DFT results

rock-salt ZnO (space group Fm-3m)
functional: DFT-PBEsol
incompressibility: 187 GPa
lab value: bulk modulus = 194 GPa (powder, 300 K, high-pressure X-ray diffraction)

rock-salt AgCl (space group Fm-3m), external pressure of 4 GPa
functional: DFT-PBEsol
incompressibility: 77 GPa
lab value: AgCl (Fm-3m) at ambient pressure: bulk modulus = 44 GPa

ScInGaN3 (space group P3m1)
functional: PET-OMAD-S (machine-learned potential)
incompressibility: 194 GPa

AlMoTiW (space group F-43m)
functional: EAM (force field)
incompressibility: 161 GPa

GaN₂Y (space group P-4m2), biaxially strained by -2% in the (001) plane
functional: DFT-PBEsol
incompressibility: 147 GPa

Ba₂O₃Pd (space group Immm)
functional: DFT-PBEsol
incompressibility: 100 GPa

RbO3Cl (space group R3m), on the lattice of RbO3Br
functional: MACE-MPA-0 (machine-learned potential)
remark: doubtful: it relaxed to a cell whose proportions differ from the given one's by over 8%
incompressibility: 15 GPa

pyrite-type As₂Ni
functional: DFT-PBEsol
incompressibility: 134 GPa